Simulation summary

When Sr3IrO6 (C2/m, no. 12) is calculated with PBEsol (remark: doubtful: two programs disagree under PBEsol), the density of states within about 0.4 eV of the Fermi level is 0.343 states/eV per atom.
When Y3ScO6 (Cmc21, no. 36) is calculated with r2SCAN, the lattice constant a is 8.908 Å, the lattice constant b is 10.94 Å and the lattice constant c is 5.533 Å.
We ran PET-OMat-S (machine-learned potential) on VMoSi2Ge2 (Aem2, no. 39) and found that its transverse speed of sound in a polycrystal is 4.284 km/s and its elastic Debye temperature is 581.5 K.
We ran HSE06 on S substituting for O (site 6 of 6) in Pb2HfTiO6 (P-1) (1 in 24) and found that its lattice constant a is 3.883 Å, its lattice constant b is 9.214 Å, its lattice constant c is 9.795 Å, its mean distance from the doped site to its 2 nearest neighbours is 2.539 Å and its change in volume per atom is 4.703 %.
We ran HSE06 on the point defect Ge(N) in MgMoN2 (P63/mmc, no. 194) (1 out of 16) and found that its theoretical widest gap near the Fermi level is 0.341 eV and its theoretical gap between filled and empty levels is 0.000 eV.
We ran HSE06 on CrB-type zirconium monosilicide and found that its density of states within about 0.4 eV of the Fermi level is 0.263 states/eV per atom.
We ran DD-PBE0 on InB26P27 (F-43m, no. 216) and found that its theoretical widest gap near the Fermi level is 1.546 eV and its theoretical gap between filled and empty levels is 1.546 eV.
When bulk SiSbTe3 (R-3) is measured, the band gap is 0.6 eV (powder, optical absorption edge). We ran HSE12s on a free-standing 2D crystal of SiSbTe3 (R-3, no. 148) (2L) and found that its theoretical smallest direct gap is 1.445 eV.
We ran PBEsol on Pt substituting for Rh in ScMnRh2 (P4/mmm) (1 in 16) and found that its substitution energy is -0.46 eV.
We ran r2SCAN on the (110) Ti5Ru4Cu surface (P4/m, no. 83) (14.4-Å-thick slab) and found that its mean distance to the nearest neighbour is 2.570 Å, its distance between the film's outermost nuclei is 13.34 Å and its shortest distance between two atoms is 2.385 Å.
When HfNb2WN4 (P-6m2, no. 187) is calculated with r2SCAN, the energy of formation is -1.09 eV per atom.
When the point defect Se(O) (next to 2 Ir) in Y2Ir2O7 (yttrium iridate) (Fd-3m, no. 227) (1 out of 28) is calculated with optPBE-vdW, the density of states within about 0.4 eV of the Fermi level is 0.465 states/eV per atom.